Simulation summary

formula  symmetry  system  method  remark  result  experimental value
C2H5F6N2Sb  P21/c, monoclinic  -  PBE0  -  theoretical band gap 7.7 eV  -
NaBiTi2O6  R3  -  DFT-r2SCAN  -  lattice constant a 5.465 Å; lattice constant c 13.62 Å; density 5.991 g/cm³; mean distance to the nearest neighbour 1.973 Å; shortest distance from Bi to its first shell of neighbours 2.311 Å; longest distance from Bi to its first shell of neighbours 2.444 Å  Na0.5Bi0.5TiO3 (alloy, rhombohedral perovskite, R3c): density 6.01 g/cm³ (ceramic, X-ray density, powder XRD Rietveld)
potassium hexafluorobismuthate (KBiF6)  R-3, rhombohedral  -  HISS  -  volume 17 Å³ per atom  KBiF6 (P-4c2): volume 17.33 Å³/atom (diffraction)
Co2B3  P63/mmc, hexagonal  -  DFT-PBEsol  -  bulk modulus 282 GPa  -
MnFe8Ni3  Pmmm, orthorhombic  -  DFT-r2SCAN  -  lattice constant a 4.020 Å; lattice constant b 4.051 Å; lattice constant c 8.631 Å; density 8.008 g/cm³; mean distance to the nearest neighbour 2.462 Å; shortest distance from Ni to its first shell of neighbours 2.462 Å  -
aluminum vanadate (AlVO4)  I41/amd, tetragonal  -  DFT-r2SCAN  -  hole mass (harmonic mean over directions) 1.416 m_e; median energy of the optical transitions 6.104 eV  -
Hf2Mn2Zn  Immm, orthorhombic  -  SevenNet-l3i5 (machine-learned potential)  doubtful: it relaxed to a cell whose proportions differ from the given one's by over 8%  volume 16 Å³ per atom  -
WHfS4  P-6m2  on the lattice of WMoS4  rev-vdW-DF2  -  bulk modulus 73 GPa  -
C6H8Cl2N2Pd  P2/c, monoclinic  -  r2SCAN+rVV10  -  volume 11 Å³ per atom  volume 11.60 Å³/atom (296 K, diffraction)
Mg3Be3Se5Te  P3m1, trigonal  -  DFT-PBEsol  doubtful  electron effective mass 0.20 electron masses  -
CoPt6Sn  P4/mmm  +2% biaxial strain in the (001) plane  DFT-PBEsol  -  volume 15 Å³ per atom  -
ordered Hg0.5Mg0.25Zn0.25Se  Aem2, orthorhombic  -  DFT-r2SCAN  -  volume 27 Å³ per atom  -
C2H8N4O3  P21/c, monoclinic  external pressure of 0.5 GPa  rVV10  -  electron effective mass 1.60 electron masses  -
Sb2Se  C2/m, monoclinic  -  MACE-MPA-0 (machine-learned potential)  doubtful: it relaxed to a cell whose proportions differ from the given one's by over 8%  volume 35 Å³ per atom  -
Co8Pd3  C2/m, monoclinic  -  DFT-PBEsol  -  magnetic moment 1.3 μB per atom  -
Np2Rh2Sn  P4/mbm, tetragonal  +1% uniaxial strain parallel to [001]  TASK  -  density of states within about 0.2 eV of the Fermi level 1.089 states/eV per atom; spin polarisation near the Fermi level 69.46 %; largest spin moment on one atom 3.864 μB  -
Sb2STe2  Imm2, orthorhombic  in the Ga2STe2 lattice  DFT-r2SCAN  -  theoretical band gap 0.0 eV  -
ZrMn6AlIn3Sn2  P-6m2, hexagonal  ferromagnetic (0001) planes stacked antiferromagnetically  DFT-PBEsol  -  volume 16 Å³ per atom  -
La4PtO8  Cmmm, orthorhombic  -  DFT-HSE06  -  formation energy -2.7 eV per atom  -
Ba2LaTaO6  P21/c, monoclinic  +2.4% biaxial strain parallel to (010)  DFT-PBEsol  -  energy relative to the unstrained cell 11.51 meV/atom; mean in-plane stress, positive in tension 4.838 GPa  -
Bi2Ge2S7  C2/m, monoclinic  -  MACE-MPA-0 (machine-learned potential)  -  lowest optical phonon at the zone centre (negative if imaginary) -147.8 cm⁻¹  -
silicon diselenide (SiSe2)  C2/c, monoclinic  -  DFT-PBEsol  -  volume 25 Å³ per atom  SiSe2 (Ibam): volume 28.25 Å³/atom (diffraction)
Li2BaSiSTeSe2  Cm, monoclinic  -  DFT-HSE06  -  theoretical band gap 2.5 eV  -
Ba3C  Cmme, orthorhombic  in the Ba3O lattice  DFT-PBEsol  -  density of states within about 0.2 eV of the Fermi level 1.120 states/eV per atom  -